When WP4 (tungsten phosphide) (C2/m) is calculated with r2SCAN, the average volume per atom is 16.4 Å^3/atom.
We ran LDA (VWN) on Sc2PdAu intermetallic (Fm-3m) and found that its DOS within ~0.2 eV of EF is 0.818 states/eV per atom and its ⟨vF⟩ is 4.995 10⁵ m/s.
When Co2RhNi3Cd6 (Immm) (on the lattice of Co2RhNi3Zn6) is calculated with r2SCAN, the DOS within ~0.4 eV of EF is 0.575 states/eV per atom.
When B4PAsSb2 (Pmm2) (pressure: 2 GPa) is calculated with HSE06, the computed bandgap is 0.84 eV.
When InGaAsSb (P4mm) (+1.5% biaxial strain parallel to (001)) is calculated with HISS+SOC, the DOS within ~0.2 eV of EF is 0.292 states/eV per atom, the ⟨vF⟩ is 9.395 10⁵ m/s, the E_strained − E_unstrained is 3.766 meV atom⁻¹ and the ⟨σ∥⟩ (tension positive) is 1.565 GPa.
We ran LDA on VAu intermetallic (P4/nmm) (remark: doubtful) and found that its average volume per atom is 14.8 Å^3/atom.
We ran rVV10 on ZrMoSe3Te (P3m1) (+0.5% biaxial strain parallel to (0001)) and found that its average volume per atom is 24.8 Å^3/atom.
When CuAl intermetallic (Amm2) is calculated with HSE06, the average volume per atom is 15.0 Å^3/atom. As measured, CuAl (C2/m) has a volume of 14.03 Å³/atom (diffraction).
We ran rVV10 on H (P63/mmc) and found that its computed bandgap is 8.20 eV. When H2 (solid, P63/mmc) is measured, the optical gap is 11.1 eV (solid hydrogen, absorption edge, approximate).
When SbSe2S3F (P1) is calculated with rVV10, the frequency of the lowest Γ-point optical mode (negative values denote imaginary frequencies) is 32.89 cm^-1.
We ran r2SCAN on Ti2CN (Pnnm) (constrained to the Zr2CN lattice) and found that its mean distance to the closest neighbouring atom is 2.054 Å and its average nearest-neighbor distance at the 6-coordinate Ti site is 2.346 Å.
When TiSTe (P-3m1) is calculated with r²SCAN+rVV10, the DOS within ~0.2 eV of EF is 0.451 states/eV per atom.